Comparing methods with experiment: volume

KHPO3F (P21). In the lab it is 14.00 Å³/atom (diffraction). Calculations give 13.84 Å³/atom with r2SCAN.

C5H11Cl2N3 (P21). Experiment gives 10.08 Å³/atom (150 K, diffraction). Calculations give 9.76 Å³/atom with r2SCAN+rVV10.

rhombohedral CoZrF6 (R-3). In the lab it is 15.07 Å³/atom (diffraction). Calculations give 14.97 Å³/atom with r2SCAN and 15.08 Å³/atom with r2SCAN+U.

C4H9FNO3P (P212121). Measurements give 8.62 Å³/atom (298 K, diffraction). Calculations give 8.28 Å³/atom with r2SCAN+rVV10.